Computed values

Calculations on CsLu7S11 (Cmce, #64) with BLYP yield a length of lattice vector a of 15.674 Å, a unit-cell parameter b of 13.639 Å and a c-axis lattice parameter of 19.185 Å. In the lab, it shows a = 15.228, b = 13.357, c = 18.777 Å (293 K, diffraction, on the paper's own axes).
Calculations on orthorhombic germanium disulfide with vdW-DF3-opt2 yield an average volume per atom of 25.2 A^3/atom. In experiments on it, the volume is 24.82 Å³/atom (diffraction).
With optB88-vdW, we obtain for defect stannite HgIn2Te4 a B0 of 27 GPa. In the lab, HgIn2Te4 (I-42m) shows a bulk modulus of 29.9 GPa (defect stannite, single crystal, 77 K or room temperature, ultrasonic pulse superposition).
Calculations on TiNiSb (F-43m, #216) with revPBE+D3 yield a length of lattice vector a of 5.835 Å. When it is measured, a = 5.878 Å (diffraction).
Calculations on EuIn2As2 (P63/mmc) with B3LYP yield a Debye characteristic temperature of 240 K.
With r2SCAN+D3, we obtain for indium antimonide-I a calculated Eg of 0.12 eV. Measurements on it find a band gap of 0.18 eV (zincblende, 298 K).
With OFR2, we obtain for filled skutterudite CeFe4P12 a second-order elastic constant C33 of 367 GPa, a second-order elastic constant C44 of 133 GPa and a second-order elastic constant C66 of 133 GPa.
With LDA, we obtain for filled skutterudite PrFe4P12 a second-order elastic constant C33 of 370 GPa, a second-order elastic constant C44 of 125 GPa and a second-order elastic constant C66 of 125 GPa.
With PBE, we obtain for cesium silver antimony chloride double perovskite (Fm-3m, #225) a length of lattice vector a of 10.848 Å. In experiments on it, a = 10.713 Å (powder X-ray diffraction).
With r2SCAN0, we obtain for W5Si3-type Cr5Si3 a length of lattice vector a of 9.569 Å and a c-axis lattice parameter of 5.239 Å. As measured, it has a = 9.17, c = 4.636 Å (tetragonal, X-ray diffraction).
Calculations on rhombohedral perovskite cesium germanium bromide with BEEF-vdW yield a formation energy from the elements of -1.20 eV/atom.
With r2SCAN+rVV10, corrected for spin-orbit coupling, we obtain for silver iodate (Pca21, #29) a formation energy from the elements of -0.35 eV/atom. In the lab, it shows a formation enthalpy of -171.21 kJ/mol, or -0.35489 eV/atom.